Calculated properties

Q: What does EAM (force field) give for D023 Al3Zr (at 10 GPa)?
A: The volume is 17 Å^3/atom.
In experiments on Al3Zr (I4/mmm) at ambient pressure, the volume is 17.26 Å³/atom (diffraction).